1. HgCdSeTe in R3m, #160: DFT-PBEsol volume 31.6 Å^3/atom
2. Ag2Cr2SnS6 in C2, #5: DFT (r2SCAN) volume 22.3 Å^3/atom
3. TaNb3Mo3Al in R3, #146: DFT-PBEsol volume 16.4 Å^3/atom
4. Ta9Ir in C2/m, #12: SG4 volume 17.2 Å^3/atom
5. Pt4Mg3Al in I4/mmm, #139: r²SCAN+SOC volume 15.1 Å^3/atom
6. KInP2S7 in C2, at 1 GPa: DFT-PBEsol volume 23.5 Å^3/atom [lab value: KInP2S7 (C2) at ambient pressure: volume = 24.74 Å³/atom (diffraction)]
7. Bi-IV in Cmce: DFT-PBEsol volume 30.9 Å^3/atom [lab value: Bi (R-3m): volume = 35.39 Å³/atom (diffraction)]
8. GeSb2Se4 in I-4m2, #119: optB88-vdW volume 27.7 Å^3/atom
9. Sr2PtCoSi2 in P-4m2, #115: DFT (r2SCAN) volume 23.9 Å^3/atom
10. SnSi4C in P3m1, #156: BEEF-vdW volume 18.7 Å^3/atom
11. RbBaRhF6 in F-43m, #216: DFT (LDA) volume 14.3 Å^3/atom
12. Dy2CuGa in P4/mmm, #123, [001] axis strained uniaxially by -1.5%: DFT-PBEsol (remark: not the ground state) volume 20.9 Å^3/atom
13. La2TiScSe6 in Fm-3m, #225, at p = 1 GPa: DFT-PBEsol volume 24.1 Å^3/atom
14. BAl3PSb3 in R3m, #160: DFT-PBEsol volume 24.8 Å^3/atom
15. InGa3Al4N8 in P3m1, #156, [0001] axis strained uniaxially by +0.75%: PET-MAD-S 1.6 (machine-learned potential) volume 11.4 Å^3/atom
16. carbonyl sulphide (COS) in R3m, #160, at p = 4 GPa: HSE06+D3 volume 16.7 Å^3/atom
17. Mg2Al2Se5 in P-3m1, at 1 GPa: r²SCAN+D3(BJ) volume 22.4 Å^3/atom
18. MgAu2Ga in Fm-3m, #225, +0.8% equibiaxial strain in (001): DFT-PBEsol volume 16.8 Å^3/atom [lab value: unstrained MgAu2Ga (P63/mmc): volume = 17.91 Å³/atom (297 K, diffraction)]
19. Tl2Li2SeTe in P4mm: SevenNet-0 (machine-learned potential) volume 26.0 Å^3/atom
20. CuAuSn in R-3m, #166: PET-OMat-S (machine-learned potential) volume 19.6 Å^3/atom
21. ScFe2CoC in P4/mmm: SevenNet-l3i5 (machine-learned potential) volume 11.4 Å^3/atom
22. cubic germanium(II) telluride, at p = 8 GPa: r²SCAN+SOC volume 23.7 Å^3/atom [lab value: GeTe (Fm-3m) at ambient pressure: volume = 27.27 Å³/atom (diffraction)]
23. Ni2PtMn in Pmmm, #47: MACE-MPA-0 (machine-learned potential) volume 12.9 Å^3/atom
24. CaPb3Ge2O8 in C2, #5, [010] axis strained uniaxially by -0.5%: DFT (r2SCAN) volume 15.2 Å^3/atom
25. Ir8Ni3 in C2/m, #12, at p = 7.5 GPa: SOGGA11 volume 13.3 Å^3/atom
26. Ca2LaInSi in I4mm, #107: PET-MAD-S 1.6 (machine-learned potential) volume 28.8 Å^3/atom
27. NaSr4Ta3O12 in Im-3m, #229: r²SCAN+rVV10 volume 13.3 Å^3/atom
28. SrCu2GeS4 in P3221, #154, [11-20] axis strained uniaxially by +3%: hybrid DFT (HSE06) volume 21.2 Å^3/atom [lab value: unstrained SrCu2GeS4 (P32): volume = 20.81 Å³/atom (diffraction)]
29. Fe4Ni3Pt2 in Imm2, #44: EAM (force field) volume 11.6 Å^3/atom
30. V2Pt2S6TeSe in P1: rVV10 volume 20.3 Å^3/atom
31. RhCd3Cu4 in I4/mmm, #139: MACE-MPA-0 (machine-learned potential) volume 15.4 Å^3/atom
32. PtFePdNi in P2/m, #10: SevenNet-0 (machine-learned potential) volume 13.6 Å^3/atom